Simulation summary

r2SCAN meta-GGA run on Ca2CdN2 in I4/mmm finished: volumetric mass density = 4.28 g/cc, decomposition energy ΔEd (compound minus competing phases) = 4 meV per atom, cohesion energy = 3.65 eV atom⁻¹
r2SCAN+DMFT at 600 K with a fixed double counting, paramagnetic, with an assumed rate for phonons run on rhombohedral La-Mg-Ni compound La2MgNi9 in R3m (remark: with mostly assumed scattering) finished: ρ_DMFT(600 K) = 97 μΩ cm
r2SCAN meta-GGA run on enargite-type Cu3PS4 finished: BTE-calculated LTC along the a axis at 300 K using r2SCAN = 4.36 W/m-K, b-axis lattice thermal conductivity at 300 K from the Boltzmann transport equation with r2SCAN = 4.22 W/m-K, c-axis phonon thermal conductivity κph at T = 300 K (Boltzmann transport equation, r²SCAN meta-GGA) = 6.00 W/m-K, cutoff MFP giving half of the total lattice thermal conductivity at 300 K by the BTE with the r2SCAN meta-GGA = 150.0 nm, Tr(κL)/3 of the isotopically pure material at 300 K (BTE, r2SCAN functional) = 4.88 W/m-K, 4-phonon to total scattering rate ratio for heat-carrying modes (phonon BTE, r2SCAN, 300 K) = 12.2 %
ensemble Monte Carlo (on r2SCAN's valleys corrected by HSE06) run on tetragonal BiSnO2Cl in I4mm finished: electron ⟨v⟩ over the first 50 nm travelled at F = 100 kV/cm = 1.00 10⁷ cm/s, electron drift velocity under an applied field of 100 kV/cm = 1.06 10⁷ cm/s
r2SCAN+rVV10 run on LiAgCl4 in C2/c, (110) surface finished: surface energy = 0.23 J m⁻²
r2SCAN meta-GGA run on orthorhombic Ba-Pd-Sn compound BaPd2Sn in Pnma finished: volumetric mass density = 7.94 g/cc, decomposition energy ΔEd (compound minus competing phases) = 30 meV per atom, density of states at the Fermi energy = 0.46 per eV per atom
DFT (PBEsol) run on hexagonal Hf-Ru-Al compound Hf2RuAl3 in P6_3/mmc finished: ΔHf = -0.57 eV atom⁻¹
HSE06 hybrid DFT run on monoclinic calcium magnesium fluoride CaMgF4 in P2_1/c finished: computed smallest direct band-gap energy Eg,dir = 9.59 eV
DFT-LDA run on WMo2NiB3 in Cmcm finished: total magnetic moment per atom = 0.00 μB/atom
r2SCAN, for the best-conducting or the mean polarisation run on hexagonal WN in P-6m2 (remark: above a zero of ε1 at 2.69 eV that is too damped to count) finished: lowest plasmon energy ħω_p (highest-conductivity or averaged polarization) = 15.24 eV
r2SCAN+rVV10 run on tetragonal ordered Cu3Ta0.5Nb0.5Te4 in P-4m2 finished: lattice contribution to the thermal conductivity at 300 K, maximized over direction (Boltzmann equation, r2SCAN functional) = 5.02 W/m-K
r2SCAN meta-GGA run on cubic zinc chromium selenide ZnCr5Se8(311) slab in F-43m finished: surface energy = 0.68 J m⁻²
r2SCAN meta-GGA run on tetragonal hafnium zirconium silicide Hf3Zr2Si4(101) slab in P4_12_12 finished: surface energy = 2.01 J m⁻²
BSE on r2SCAN run on orthorhombic TlPbPS4 in Pnma finished: S K-edge XLD = 0.25 Mb, E_CBM − E_peak for the first S K-edge XANES peak (BSE) = -0.8 eV
HSE06+D3 run on triclinic Na2PbP2O7 in P-1 finished: volume = 12.8 Å³ per atom [observed: volume 13.46 Å³/atom (diffraction)]
r2SCAN meta-GGA run on YbPd3 in Pm-3m (remark: the magnetic order is undecided) finished: site magnetic moment (max.) = 0.61 μB, net magnetization = 0.11 T, absolute value of the spin polarization at EF = 64 %, magnetic energy difference ΔE = E_other − EFM (lowest-energy other order) = -3 meV per magnetic atom
r2SCAN, harmonic run on hexagonal Y-Ni-In compound YNiIn in P-62m finished: maximum phonon wavenumber at the r2SCAN level = 212 cm^-1, DFT (r2SCAN) frequency of the lowest-lying period-doubling lattice mode (imaginary taken as negative) = 53 cm^-1, r2SCAN ratio of the top to the bottom of the first phonon gap (1 if gapless) = 1.06, one-dimensional root-mean-square displacement of nickel at 0 K from r2SCAN = 0.048 angstrom, mean vibration frequency of nickel atoms with the r²SCAN meta-GGA = 136 cm^-1, r²SCAN average force constant of nickel = 68 N/m
linear response in r2SCAN run on orthorhombic scandium zirconium nitride Sc2ZrN3 in Immm finished: e-ph coupling parameter λ from the r²SCAN meta-GGA = 0.35
derived from AMSET without the carriers' screening of phonons (r2SCAN's bands fitted to HSE06's, with spin-orbit coupling), and from the phonons' Boltzmann equation (r2SCAN) run on orthorhombic lutetium uranium oxide Lu2UO6 in Immm finished: ZT_max (n-type, T = 900 K, κph scaled from 300 K) = 0.0761
r2SCAN meta-GGA run on orthorhombic iron cobalt germanide Fe2Co5Ge in Pbam finished: volumetric mass density = 8.74 g/cc, decomposition energy ΔEd (compound minus competing phases) = 97 meV per atom, cohesion energy = 4.67 eV atom⁻¹, density of states at the Fermi energy = 0.57 per eV per atom
r2SCAN meta-GGA run on orthorhombic Hf-Cu-Ga compound Hf3Cu4Ga4(015) slab in Immm finished: surface energy = 1.82 J m⁻²
r2SCAN+rVV10 run on tetragonal GaGe2As in I-42d finished: lowest mode Grüneisen parameter among Γ-point phonons above 50 cm⁻¹ = -1.45, Gruneisen parameter of the highest-frequency Gamma-point phonon = 1.10, pressure derivative of the highest Raman-active phonon frequency = 4.67 cm⁻¹ per GPa, pressure coefficient of the highest zone-center phonon frequency = 4.67 cm⁻¹ per GPa, ω_max(Γ) without LO-TO splitting = 290 cm^-1, B (hydrostatic compression) = 68 GPa
r2SCAN meta-GGA run on rhombohedral Fe-Al compound Fe7Al3 in R-3m finished: ΔHf = -0.14 eV atom⁻¹
r2SCAN+rVV10 run on tetragonal ordered In0.5Ga0.5Bi(001) slab in I-42d finished: surface energy = 0.55 J m⁻²